DFT results

BaSrCo4O8 in P-3, uniaxial strain ∥ [0001]: -1.5%
functional: r2SCAN
maximum spin magnetic moment on a single atom: 2.557 μB

Sr2UNiO6 in Fm-3m
functional: r2SCAN
maximum spin magnetic moment on a single atom: 1.591 μB

NpH3 in P-3m1, +1.2% biaxial strain in the (0001) plane
functional: GAM
maximum spin magnetic moment on a single atom: 3.728 μB

MnFe3Te4 in P-42m
functional: r2SCAN
maximum spin magnetic moment on a single atom: 4.113 μB

Y2CoCrO6 in R-3
functional: PBEsol+U+SOC
maximum spin magnetic moment on a single atom: 2.564 μB
maximum absolute site-resolved orbital moment m_orb: 0.023 μB

Rb3FeO4 in I4/mmm, in the K3FeO4 lattice
functional: r2SCAN
remark: doubtful: two programs disagree under PBEsol
maximum spin magnetic moment on a single atom: 3.036 μB

CuFeCoSnGe in Pmma, spins 90° spiral
functional: LDA
maximum spin magnetic moment on a single atom: 0.000 μB

Chevrel-phase NpMo6Se8, +1.5% biaxial strain parallel to (0001)
functional: MGGAC
maximum spin magnetic moment on a single atom: 3.248 μB

Ni2VPO7 in Cm, spiral order, spins rotating in 120° steps
functional: PBEsol+U
maximum spin magnetic moment on a single atom: 1.666 μB
relative energy E_rel (ferromagnetic start = 0): 0.539 meV per Ni atom

MgV5O12 in C2, +2% uniaxial strain along [100]
functional: r²SCAN+rVV10
maximum spin magnetic moment on a single atom: 2.039 μB

UGa in Cmmm, relaxed from Cmmm
functional: r2SCAN
remark: doubtful
maximum spin magnetic moment on a single atom: 2.399 μB

DyCu2Ga2 in I4/mmm
functional: PBEsol
maximum spin magnetic moment on a single atom: 4.668 μB

Ba4IrO6 in R-3c
functional: LDA
maximum spin magnetic moment on a single atom: 0.494 μB

NaCoRhF6 in P312, in the AgCoRhF6 lattice
functional: rSCAN
maximum spin magnetic moment on a single atom: 2.687 μB

CsAgRuCl6 in P312
functional: HLE17
remark: doubtful: the cells may be in different spin or electronic states, so their differences needn't come from the stated change
maximum spin magnetic moment on a single atom: 1.494 μB

Cs4CrSe4 in I-42m, on the lattice of Cs4CrTe4
functional: MGGAC
maximum spin magnetic moment on a single atom: 2.278 μB

Mn3In2Si in Cmmm
functional: LDA
remark: doubtful: the cells may differ in a second way, such as a distortion that only some of them made, so their differences needn't come from the stated change
maximum spin magnetic moment on a single atom: 2.812 μB

PbMoF6 in R-3
functional: HSE06
maximum spin magnetic moment on a single atom: 1.726 μB

MnS6F2 in C2/m
functional: LDA+U
maximum spin magnetic moment on a single atom: 4.216 μB

CrAlF6 in Fm-3m, in the MoAlF6 lattice
functional: LDA
maximum spin magnetic moment on a single atom: 2.750 μB

Ba2CoOsO6 in Fm-3m
functional: HSE06
maximum spin magnetic moment on a single atom: 2.726 μB

RbCoO6I in P312
functional: r2SCAN
maximum spin magnetic moment on a single atom: 0.679 μB

Mn2NiZnC in P4/mmm, parallel (FM) spin order
functional: LDA
maximum spin magnetic moment on a single atom: 1.934 μB

Ca2CrSbO6 in C2/m, parallel (FM) spin order
functional: TM
maximum spin magnetic moment on a single atom: 2.735 μB
measured: Ca2CrSbO6 (P21/c): ordered moment 2.564 μB (for Cr, 2 K, neutron powder diffraction)